TaNbW2 (space group Fm-3m), neutral W-on-Ta antisite, 32-atom cell, from the pure elements by SevenNet-0 (machine-learned potential) -> E_f -0.10 eV
Sb2Te2O7 (space group C2/m, #12) by PBEsol -> mean electronic dielectric constant ε∞ 5.556, mean long-wavelength refractive index 2.357
ScSeS (space group P-1, #2) by SevenNet-l3i5 (machine-learned potential) -> heat of formation -1.48 eV atom⁻¹
Sr3Au2In7(100) (space group C2/m, #12), 10.0 Å film by r2SCAN -> DOS within ~0.2 eV of EF 0.487 states/eV per atom
Y3Zn2Ga, (110)-oriented slab, about 8 Å thick by LDA -> calculated Eg 0.00 eV
BaMgO2 (space group P3_121, #152), neutral O vacancy defect (Vac_O), 36-atom cell, from the pure elements by PBEsol -> E_f 5.92 eV
VOBr2 (vanadium oxydibromide) (space group Immm, #71) by r2SCAN+D3(BJ) -> magnetization M 0.25 μB per atom
HgGeSb2(110) (space group I-42d, #122), 9.0 Å film by r2SCAN -> surface energy per unit area 0.41 J/m^2
HfNbNiSi2(010) (space group C2/m, #12), 7.6 Å film by HSE06 -> vacuum work function 4.29 eV
RhSn2 (space group Fm-3m, #225) by r2SCAN -> mean atomic volume 21.3 Å³/atom [measured: RhSn2 (I4/mcm): volume = 19.37 Å³/atom (diffraction)]
Pt2Al3 (space group P-3m1, #164), W atom occupying a Pt lattice site (W_Pt), 1 in 18 by PBEsol -> DOS within ~0.4 eV of EF 0.297 states/eV per atom
Ti2Nb3N5(110) (space group I4/mmm, #139), 8.6 Å film by HSE06 (remark: doubtful: it includes the strain energy of another functional's geometry) -> surface energy per unit area 1.25 J/m^2
Pt8Ge (space group I4/mmm, #139) by r2SCAN -> a-axis length 8.290 angstrom, c lattice constant 3.983 angstrom, crystal density 19.82 g/cm³, average nearest-neighbor distance 2.724 angstrom, minimum distance between any two atoms 2.716 angstrom
Sc5SiS5 (space group C2/m, #12), neutral Sc vacancy defect (Vac_Sc) (site 3 of 3), 44-atom cell by vdW-DF3-opt1 -> DOS within ~0.4 eV of EF 0.176 states/eV per atom
ordered In0.4Ga0.6As0.2Sb0.8(11-20) (space group R3m, #160), 6.6 Å film by SOGGA (remark: doubtful: it includes the strain energy of another functional's geometry) -> surface energy per unit area 0.55 J/m^2
LaIr2Al3 (space group Cmcm, #63) by PBEsol -> heat of formation -0.81 eV atom⁻¹